AlBN₂ in P6̄m2 / QSGW / calculated band gap: 5.33 eV
Ba₂Cu₃FeGa₁₀ in Cm, at a pressure of 7.5 GPa / DFT (LDA) / calculated band gap: 0.00 eV
Bi2O2S in Pnnm, +1.5% biaxial strain in the (100) plane / r2SCANh / calculated band gap: 1.81 eV
Ca₂SSb₂Sr₂ in I4/mmm / DFT (LDA) / calculated band gap: 0.66 eV
Pd4CuIn in F-43m, on the lattice of Ni4CuIn / hybrid DFT (HSE06) / calculated band gap: 0.00 eV
Hf2SnS4Se2 in P3m1, -0.75% biaxial strain in the (0001) plane / HSE06+D3(BJ) / calculated band gap: 1.21 eV
As2S3 in P-1, +0.5% uniaxial strain along [010] / rev-vdW-DF2 / calculated band gap: 1.57 eV; vs lab value: unstrained As2S3 (monoclinic alpha (orpiment), P21/c): band gap = 2.7 eV (optical absorption)
TaRu in P4/mmm, at 12 GPa / hybrid DFT (HSE06) / calculated band gap: 0.00 eV